Li2Mn(SO4)2 (P21/c): calculated and measured properties

Volume. Calculations give 12.3 Å³/atom with hybrid DFT (HSE06), 12.11 Å³/atom with r2SCAN+U and 12.63 Å³/atom with PBE+U. Measurements give 12.13 Å³/atom (298 K, diffraction).

Highest zone-center phonon (calculated without LO-TO splitting). Calculations give 1230 cm⁻¹ with r2SCAN+U. Experiment gives 1171 cm⁻¹ (powder, 295 K, infrared absorption in KBr disc).